Calculated properties

crystal  case  experiment  functional  mean atomic volume [Å3/atom]
3R-CuInO₂  (112̄0) biaxial strain, ε = +1.5%  unstrained CuInO2 (R-3m): volume 13.60 Å³/atom (diffraction)  GGA-PBE  15